Simulation summary

## PdSeO3 (C2/m)
r2SCAN+rVV10 results
volume per atom: 14.5 Å^3/atom
lab value: PdSeO3 (P21/m): volume = 15.14 Å³/atom (193 K, diffraction)

## Al₂CO (R3̄m, rhombohedral)
r2SCAN results
volume per atom: 9.9 Å^3/atom